Computed values

Within MACE-MPA-0 (machine-learned potential), vanadium difluoride (P4₂/mnm) (+0.5% (001) biaxial strain) is found to have a volume per atom of 13.1 Å^3/atom. Experiment gives unstrained VF2 (P42/mnm) a volume of 12.44 Å³/atom (diffraction).
Al₄Ni₃ (C2/m) (+0.5% uniaxial deformation along [010]) was studied in SevenNet-l3i5 (machine-learned potential), where its volume per atom equals 14.1 Å^3/atom.
Within revPBE, InSc₂N₃ (P3̄m1) is found to have a volume per atom of 12.3 Å^3/atom.
Within PET-OMat-S (machine-learned potential), PbCu₂O₂ (C2/c) (-1.5% (001) biaxial strain) is found to have a volume per atom of 15.2 Å^3/atom. Measurements on unstrained PbCu2O2 (C2/c) find a volume of 15.08 Å³/atom (diffraction).
AlCuTi₂ (P4/mmm) (-0.5% (001) biaxial strain) was studied in PET-OMAD-S (machine-learned potential), where its volume per atom equals 14.7 Å^3/atom.
Ga₂NAs (P3m1) was studied in PET-OMAD-S (machine-learned potential), where its volume per atom equals 16.6 Å^3/atom.
Within PET-OMAD-S+D3(BJ) (machine-learned potential), MoTiLi₂O₆ (R3) (+1.5% (112̄0) biaxial strain) is found to have a volume per atom of 9.9 Å^3/atom.
Within PET-OMat-S+D3(BJ) (machine-learned potential), zinc monoselenide (-2% (001) biaxial strain) is found to have a volume per atom of 22.3 Å^3/atom. When unstrained ZnSe (F-43m) is measured, the volume is 22.76 Å³/atom (diffraction).
Pb2HfNbO6 (Fm-3m) was studied in MACE-MPA-0 (machine-learned potential), where its volume per atom equals 14.1 Å^3/atom.
Within DFT (PBEsol), Hf₃Ti₂Zr₂Si₅ (C2) is found to have a volume per atom of 17.2 Å^3/atom.
rutile-type zirconium(IV) oxide (P4₂/mnm) was studied in DFT (PBEsol), where its volume per atom equals 12.7 Å^3/atom. Experiment gives ZrO2 (P21/c) a volume of 11.73 Å³/atom (298 K, diffraction).
Within DFT (PBEsol), B2 FeV is found to have a volume per atom of 11.4 Å^3/atom. Experimentally, it has a volume of 12.32 Å³/atom (diffraction).
ReC₂ (P6₃/mmc) was studied in PET-OMat-S (machine-learned potential), where its volume per atom equals 9.5 Å^3/atom.
Within DFT (LDA), MoTiTe₄ (P6̄m2) (+2.4% (0001) biaxial strain) is found to have a volume per atom of 25.2 Å^3/atom.
Within DFT (LDA), Se₅S (P1) (+2% uniaxial deformation along [001]) is found to have a volume per atom of 22.9 Å^3/atom.
GaScIn₂O₆ (P6̄m2) was studied in MACE-MPA-0 (machine-learned potential), where its volume per atom equals 12.6 Å^3/atom.
CuGaPCl (I212121) was studied in PET-OMAD-S (machine-learned potential), where its volume per atom equals 20.2 Å^3/atom.
Within DFT (r2SCAN), tribarium tungstate (R3̄) (+1.6% (0001) biaxial strain) is found to have a volume per atom of 18.7 Å^3/atom.
B2 caesium bromide was studied in PET-MAD-S 1.6 (machine-learned potential), where its volume per atom equals 40.4 Å^3/atom.
Within DFT (PBE), NiCu7 (Cmmm) (at 8 GPa) is found to have a volume per atom of 11.3 Å^3/atom.
Within DFT (LDA), Mo2S2SeTe (P3m1) (-1% biaxial strain in the (0001) plane) is found to have a volume per atom of 18.8 Å^3/atom.
Within PET-OMAD-S (machine-learned potential), GaSbAs2 (P-4m2) is found to have a volume per atom of 27.1 Å^3/atom.
Within DFT (r2SCAN), NbRuIrCo (Pmmm) is found to have a volume per atom of 13.8 Å^3/atom.
Within DFT (PBEsol), Ge5S2Se3 (Immm) (at 2 GPa) is found to have a volume per atom of 19.9 Å^3/atom.
Ti₃Mo₂N₅ (Immm) was studied in DFT (PBE), where its volume per atom equals 9.8 Å^3/atom.
Within DFT (PBE), ordered Al₁.₅Ga₀.₅O₃ (R3) is found to have a volume per atom of 9.1 Å^3/atom.
fluorite hafnium(II) hydride was studied in DFT (PBE), where its volume per atom equals 8.8 Å^3/atom. Measurements on HfH2 (I4/mmm) find a volume of 8.79 Å³/atom (diffraction).
cubic cadmium metatitanate was studied in DFT (PBE), where its volume per atom equals 11.7 Å^3/atom. Measurements on it find a volume of 10.55 Å³/atom (diffraction).
Within SevenNet-0+D3(BJ) (machine-learned potential), B₂NP (Cm) (-1.2% uniaxial deformation along [001]) is found to have a volume per atom of 9.1 Å^3/atom.
Rb₆OBr₄ (R3̄c) was studied in DFT (r2SCAN), where its volume per atom equals 37.3 Å^3/atom. When it is measured, the volume is 36.95 Å³/atom (diffraction).
Sr₂OS (R3̄m) was studied in MACE-MPA-0 (machine-learned potential), where its volume per atom equals 22.2 Å^3/atom.
Within DFT (PBEsol), Nb₃TiCN₃ (P4/mmm) is found to have a volume per atom of 10.4 Å^3/atom.